{"formula": "ScAlTa2O8", "sg": "P2, No. 3", "case": "on the lattice of LuAlTa2O8", "xc": "HSE06", "E_onset (α = 10 μm⁻¹) [eV]": 5.727, "R at 589 nm [%]": 13.57, "refractive index at 589 nm": 2.167, "589 nm extinction coefficient": 0.000, "refractive index at 193 nm": 3.072, "193 nm extinction coefficient": 0.962}
{"formula": "Ag2CdPbO4", "sg": "P2/m, No. 10", "xc": "r2SCAN", "formation energy from the elements [eV/atom]": -0.73}
{"formula": "InB3N2As2", "sg": "Pmm2, No. 25", "xc": "GW (G0W0 from r²SCAN)", "computed lowest direct bandgap [eV]": 0.607}
{"formula": "Tl2PbGe2Te4", "sg": "C2/m, No. 12", "xc": "r2SCAN", "average distance from the Tl site to its 14 nearest neighbors [Å]": 3.862}
{"formula": "Ta4V5", "sg": "I4/mmm, No. 139", "case": "on the lattice of Ta4Nb5", "xc": "r2SCAN", "mean nearest-neighbor separation [Å]": 2.775, "average distance from the V site to its 8 nearest neighbors [Å]": 2.826}
{"formula": "GaB2Sb3", "sg": "Imm2", "xc": "HSE06", "formation energy from the elements [eV/atom]": 0.23}
{"formula": "BaSr2AlO4F", "sg": "I4/mcm, No. 140", "case": "-2.4% biaxial strain in the (110) plane", "xc": "SevenNet-l3i5 (machine-learned potential)", "elastic strain energy [meV per atom]": 10.61, "average in-plane stress (tensile positive) [GPa]": -4.799}
{"formula": "Cu3Pd3In2SnSb", "sg": "Pm", "case": "+1% biaxial strain in the (001) plane", "xc": "BEEF-vdW", "near-Fermi-level density of states (DOS, window half-width ≈ 0.2 eV) [states/eV per atom]": 0.292}
{"formula": "Fe7TlN2", "sg": "P4/mmm", "xc": "PET-OMat-S (machine-learned potential)", "average volume per atom [A^3/atom]": 11.5}
{"formula": "AgCu3", "sg": "Pmmn, No. 59", "xc": "PET-OMAD-S (machine-learned potential)", "average volume per atom [A^3/atom]": 12.7}
{"formula": "vanadium monoselenide", "sg": "Cmcm, No. 63", "xc": "MACE-MPA-0 (machine-learned potential)", "remark": "doubtful: it relaxed to a cell whose proportions differ from the given one's by over 8%", "average volume per atom [A^3/atom]": 17.9, "experimental value": "VSe (P63/mmc): volume 16.59 Å³/atom (diffraction)"}
{"formula": "Ga2Hf2O7", "sg": "C2/m, No. 12", "xc": "MACE-MPA-0 (machine-learned potential)", "average volume per atom [A^3/atom]": 12.7}
{"formula": "NbVS2Se2", "sg": "P-3m1", "case": "spins ferromagnetic", "xc": "PBEsol", "magnetization M [μB/atom]": 0.13}
{"formula": "CeLu2In3", "sg": "P4/mmm, No. 123", "xc": "PET-OMat-S (machine-learned potential)", "remark": "without LO-TO splitting", "maximum zone-center phonon frequency (no LO-TO splitting) [cm⁻¹]": 129}
{"formula": "KRuBi2O6", "sg": "R3, No. 146", "case": "-3.6% biaxial strain in the (0001) plane", "xc": "r2SCAN", "remark": "doubtful", "R at 589 nm [%]": 23.94, "refractive index at 589 nm": 2.514, "589 nm extinction coefficient": 0.934, "refractive index at 193 nm": 1.962, "193 nm extinction coefficient": 1.608}
{"formula": "TiGe", "sg": "P4/mmm, No. 123", "xc": "r2SCAN", "average volume per atom [A^3/atom]": 15.7}
{"formula": "Rb3K2LiAs2", "sg": "R-3m, No. 166", "case": "on the lattice of Rb3K2LiSb2", "xc": "DD-RSH-CAM", "computed bandgap energy [eV]": 0.90}
{"formula": "Ca3WO6", "sg": "P21/c", "case": "+2.4% uniaxial strain along [100]", "xc": "r2SCAN", "remark": "doubtful", "reciprocal of the direction-averaged inverse hole effective mass [m0]": 3.790}
{"formula": "defect chalcopyrite HgGa2Te4", "sg": "I-4", "xc": "optB88-vdW", "computed bandgap energy [eV]": 0.66}
{"formula": "ZrTi3O8", "sg": "Pm", "xc": "r2SCAN", "reciprocal of the direction-averaged inverse hole effective mass [m0]": 1.525}
{"formula": "La4ScGa3O12", "sg": "P-1, No. 2", "case": "on the lattice of La4AlGa3O12", "xc": "HSE06", "computed bandgap energy [eV]": 6.20}
{"formula": "RuInF6", "sg": "R-3m", "xc": "PBEsol", "remark": "not the ground state", "bulk modulus K [GPa]": 14}
{"formula": "VSnPt2S8", "sg": "P3m1", "xc": "HSE06+D3(BJ)", "remark": "doubtful: it includes the strain energy of another functional's geometry", "formation energy from the elements [eV/atom]": -0.64}
{"formula": "MgZnSn2As4", "sg": "Fmm2", "xc": "PBEsol", "average volume per atom [A^3/atom]": 26.2}